Simulation summary

According to SevenNet-0 (machine-learned potential), Ir2CoAl3 in C2/m has an atomic volume of 13.1 Å3/atom.
At the PET-OMat-S (machine-learned potential) level, Th5Sn3 in P63/mcm shows an elastic tensor component C44 of 31.18 GPa, a Voigt-Reuss-Hill Poisson ratio ν_VRH of 0.302, a polycrystalline longitudinal elastic wave velocity v_l of 3.328 km/s, a transverse sound velocity v_t of the polycrystalline aggregate of 1.772 km/s and an elastic-constant Debye temperature T_D of 187.1 K.
According to HSE06, SnGeSe2 in Pmn21 has a computed minimum direct band gap of 1.188 eV.
According to r2SCAN, Co2GeSi in P21 has an atomic volume of 11.3 Å3/atom.
According to SevenNet-0 (machine-learned potential), MnFeNi6 in P4/mmm has a ΔE_f of -0.04 eV per atom.
At the PBEsol level, CdZnS2 in P3m1 (P3m1 order with 25% unlike pairs) shows a lattice parameter a of 3.937 Å, a lattice parameter c of 13.07 Å, a density of 4.578 g cm⁻³ and an average nearest-neighbor distance of 2.390 Å.
At the HSE06@PBE level, ZrMoO5 in I4mm (at 12 GPa) shows a computed minimum direct band gap of 3.005 eV.
At the HSE06 level, an atomically thin sheet of aluminum nitride shows an ionization energy of 6.05 eV.
At the PBEsol level, GeSiO4 in I41md (-0.5% (001) biaxial strain) shows an atomic volume of 8.6 Å3/atom.
At the HSEsol level, In4Te2SeS in P3m1 (remark: doubtful: the step to a band edge, which was taken from another method's bands, may not hold here) shows a computed minimum direct band gap of 0.535 eV.
Measurements on MnO (phase not stated) find an ordered moment of 4.58 μB (for Mn, type-II antiferromagnetic phase). According to revPBE, manganese(II) oxide in P42/mmc (remark: not the ground state) has an average band velocity magnitude at E_F of 2.910 10⁵ m/s and a maximum atom-resolved spin moment of 3.423 Bohr magnetons.
At the PBEsol level, sodium tetrachloroindate in R-3m (pressure: 3 GPa) shows an atomic volume of 21.9 Å3/atom.
According to PBE, NbNiSi in F-43m has an elastic tensor component C44 of 74.63 GPa, a Voigt-Reuss-Hill Poisson ratio ν_VRH of 0.325, a polycrystalline longitudinal elastic wave velocity v_l of 6.417 km/s, a transverse sound velocity v_t of the polycrystalline aggregate of 3.271 km/s and an elastic-constant Debye temperature T_D of 440.6 K.
At the PBEsol level, PdNi6In5 in Imm2 (+1% (001) biaxial strain) shows a longest Ni–neighbour distance in the first coordination sphere of 2.719 Å and a lattice strain perpendicular to the (001) planes of -0.871 %.
As measured, NiAs (P63/mmc) has a volume of 14.07 Å³/atom (diffraction). At the PBE level, niccolite (nickel arsenide) shows an atomic volume of 14.6 Å3/atom.
According to PBE, Ga3Al2N5 in I-4m2 (uniaxial [001] strain of +1.5%, laterally clamped) has an average nearest-neighbor distance of 1.947 Å, a smallest first-neighbour distance of nitrogen of 1.920 Å and a longest N–neighbour distance in the first coordination sphere of 1.979 Å.